Simulation summary

crystal	method	theoretical minimum vertical band gap [eV]	experiment
scheelite-type scandium vanadate	r2SCAN+SOC	2.772	ScVO4 (I41/amd): optical gap 3.49 eV (77 K, lowest band of the luminescence excitation spectrum)